DFT results

compound  space group  system  functional  remark  result  measured
fluorite-type PtAl2  Fm-3m, No. 225  -  DFT-PBE  -  V/N 17.6 Å^3/atom  volume 17.20 Å³/atom (diffraction)
HfWO5 (hafnium tungsten oxide)  C2, No. 5  at 8 gigapascals  DFT-PBEsol  -  V/N 11.4 Å^3/atom  -
KMnCO3F  P-6m2  -  DFT (r2SCAN)  not the ground state  average electron effective mass 0.50 mₑ  -
Na2ZnSnO4 (sodium zinc tin oxide)  P1, No. 1  -  DFT (LDA)  -  ΔE_f -1.82 eV/atom  -
CdCo3O4 (cadmium cobalt oxide)  P3m1, No. 156  -  PW91  not the ground state  ΔE_f -0.81 eV/atom  -
HfRuTi2O8 (hafnium ruthenium titanium oxide)  P2, No. 3  -  DFT-PBE  doubtful: the average over energy may be far from the value at the Fermi level itself, and can even change the other way  spin polarisation of the electronic states near the Fermi level -80.84 %  -
chalcopyrite CuGaSe2  I-42d, No. 122  -1.6% biaxial strain parallel to (001)  DFT-PBEsol  -  unit-cell parameter a 5.500 angstrom; lattice constant c 11.33 angstrom; ρ 5.641 g/cm^3; average nearest-neighbor distance 2.391 angstrom; shortest Se nearest-neighbour distance 2.376 angstrom; distance from Se to its farthest first-shell neighbor 2.437 angstrom  unstrained CuGaSe2 (chalcopyrite, I-42d): a = 5.618, c = 11.01 Å (298 K), density 5.56 g/cm³
fcc Fe  Fm-3m  -  DFT (LDA)  not the ground state; doubtful: it includes the strain energy of another functional's geometry  energy relative to hcp 134.5 meV per atom  -
BaCo2Bi2O (barium cobalt bismuth oxide)  P4/mmm, No. 123  -2.25% biaxial strain parallel to (001)  DFT-PBEsol  -  magnetization M 0.51 μ_B/atom  -
MgReSbBi  I4/mmm, No. 139  at 2 gigapascals  optB88-vdW  -  V/N 23.3 Å^3/atom  -
In2GaAlO6 (indium gallium aluminum oxide)  P-6m2, No. 187  -0.5% biaxial strain parallel to (0001)  MACE-MPA-0 (machine-learned potential)  -  strain energy per atom 0.538 meV per atom; average in-plane stress (tensile positive) -1.501 GPa  -
Pb4ZnS2Te3  Cm, No. 8  -  PET-OMat-S (machine-learned potential)  without LO-TO splitting  ω_max(Γ) 222 cm-1  -